Computed values

orthorhombic HfSiC$_2$ (space group Cmc2$_1$, #36), (10-10) biaxial strain ε$_∥$ = +1.5%, ordered-cell indexing | PBEsol | unit-cell parameter a 3.396 Å | b lattice parameter 5.725 Å | unit cell dimension c 10.87 Å
rhombohedral Ga$_3$AlO$_6$ (space group R3, #146), Si-on-Ga substitution (site 3 of 3), substitution level 1/12 | PBEsol | unit-cell parameter a 4.947 Å | unit cell dimension c 13.40 Å | avg. dopant–NN distance (6 neighbors) 1.831 Å | ΔV$_{atom}$/V$_{atom}$ 0.370 %
hexagonal Cr$_3$Fe$_3$Ir$_2$ (space group P-6m2, #187), Mn-on-Fe substitution, substitution level 1/9 | LDA (remark: doubtful) | unit-cell parameter a 5.089 Å | unit cell dimension c 4.012 Å | avg. dopant–NN distance (12 neighbors) 2.513 Å | ΔV$_{atom}$/V$_{atom}$ 0.161 %
monoclinic strontium tungsten oxide (space group C2/c, #15) | r2SCAN | unit-cell parameter a 7.701 Å | b lattice parameter 11.94 Å | unit cell dimension c 5.445 Å
orthorhombic ScPb$_2$TaO$_6$ (space group Amm2, #38) | PBE | unit-cell parameter a 8.170 Å | b lattice parameter 5.847 Å | unit cell dimension c 5.951 Å
Al2O3 (space group R-3), Ge substituting for Al (site 2 of 3), 25% Ge | PBE | unit-cell parameter a 4.920 Å | unit cell dimension c 14.99 Å | avg. dopant–NN distance (6 neighbors) 2.156 Å | ΔV$_{atom}$/V$_{atom}$ 13.75 %
α-Al2S3 (space group P61) | PBE | unit-cell parameter a 6.625 Å | unit cell dimension c 17.32 Å [expt.: a = 6.423, c = 17.83 Å (single crystal, X-ray diffraction)]
1T-palladium ditelluride, Mo-on-Pd substitution, -1% equibiaxial strain parallel to (0001), Mo doping level 11.1% | PBEsol | unit-cell parameter a 3.998 Å | unit cell dimension c 5.209 Å | avg. dopant–NN distance (6 neighbors) 2.706 Å | ΔV$_{atom}$/V$_{atom}$ 1.443 %
α-quartz germanium(IV) oxide (space group P3$_2$21, #154), Al-on-Ge substitution, Al doping level: 16.7% | LDA | unit-cell parameter a 4.937 Å | unit cell dimension c 5.617 Å | avg. dopant–NN distance (4 neighbors) 1.751 Å | ΔV$_{atom}$/V$_{atom}$ 0.683 %
tetragonal HfZrC$_2$ (space group P4/mmm, #123) | PBEsol | unit-cell parameter a 3.280 Å | unit cell dimension c 4.638 Å
Au2AgSn (space group P-6m2) | LDA | unit-cell parameter a 4.118 Å | unit cell dimension c 5.601 Å | crystallographic density D$_x$ 12.53 g/cm3 | mean distance to the closest neighbouring atom 2.754 Å | minimum interatomic distance 2.748 Å
trigonal Ga$_2$AlP$_2$Sb (space group P3m1, #156) | PBEsol | unit-cell parameter a 4.010 Å | unit cell dimension c 9.840 Å
HfWSn2Si4O16 (space group P-4m2) | PBEsol | unit-cell parameter a 6.559 Å | unit cell dimension c 5.999 Å
trigonal MgZnO$_2$ (space group P3m1, #156), In-on-Zn substitution (site 1 of 2), substitution level 1/8 | PBEsol | unit-cell parameter a 3.288 Å | unit cell dimension c 10.42 Å | avg. dopant–NN distance (4 neighbors) 2.099 Å | ΔV$_{atom}$/V$_{atom}$ 2.821 %
trigonal Sn$_2$Ge$_5$Si$_5$ (space group P3m1, #156) | PBE | unit-cell parameter a 4.096 Å | unit cell dimension c 20.07 Å
monoclinic barium diazenide (space group C2/c, #15), Se-on-N substitution, substitution level 1/16 | r2SCAN | unit-cell parameter a 7.209 Å | b lattice parameter 4.514 Å | unit cell dimension c 7.418 Å | ⟨d$_{NN}$⟩ at the dopant site 1.825 Å | ΔV$_{atom}$/V$_{atom}$ 5.237 %
Sn3N4 (space group P31c) | PBEsol | unit-cell parameter a 9.106 Å | unit cell dimension c 6.591 Å
brookite TiO2 (space group Pbca) | PBEsol | unit-cell parameter a 5.129 Å | b lattice parameter 9.185 Å | unit cell dimension c 5.448 Å | crystallographic density D$_x$ 4.133 g/cm3 | mean distance to the closest neighbouring atom 1.882 Å | minimum interatomic distance 1.864 Å [expt.: a = 5.138 Å (single crystal, 298 K, single-crystal X-ray diffraction, on the paper's own axes), density = 4130 kg/m³, or 4.13 g/cm³ (brookite, calculated from lattice parameters)]
Hf2S (space group P63/mmc) | PBE | unit-cell parameter a 3.382 Å | unit cell dimension c 11.79 Å [expt.: a = 3.37, c = 11.79 Å (anti-2Ha-NbS2 type)]
monoclinic Zr$_5$C$_3$Si$_2$ (space group C2/m, #12), As-on-Si substitution, substitution level 1/6 | LDA | unit-cell parameter a 5.694 Å | b lattice parameter 3.289 Å | unit cell dimension c 16.09 Å | avg. dopant–NN distance (6 neighbors) 2.800 Å | ΔV$_{atom}$/V$_{atom}$ 0.056 %
trigonal platinum ditelluride (space group P-3m1, #164) | PBE | unit-cell parameter a 4.086 Å | unit cell dimension c 5.370 Å [expt.: a = 4.023, c = 5.22 Å (CdI2 type, single crystal)]
tetragonal Fe$_3$Co$_2$Ni (space group P4/mmm, #123), Pt-on-Ni substitution, Pt doping level: 11.1% | PBE | unit-cell parameter a 2.875 Å | unit cell dimension c 8.460 Å | avg. dopant–NN distance (8 neighbors) 2.579 Å | ΔV$_{atom}$/V$_{atom}$ 0.818 %
rhombohedral tetraindium tritelluride (space group R-3m, #166) | r2SCAN | unit-cell parameter a 4.359 Å | unit cell dimension c 39.18 Å
epsilon-titanium(II) hydride | PBE | unit-cell parameter a 3.202 Å | unit cell dimension c 4.201 Å | crystallographic density D$_x$ 3.847 g/cm3 | mean distance to the closest neighbouring atom 1.915 Å | minimum interatomic distance 1.915 Å [expt.: a = 4.44 Å (ε, face-centred tetragonal, face-centred tetragonal cell, cathodically formed hydride layer), density = 3.9 g/cm³ (tetragonal)]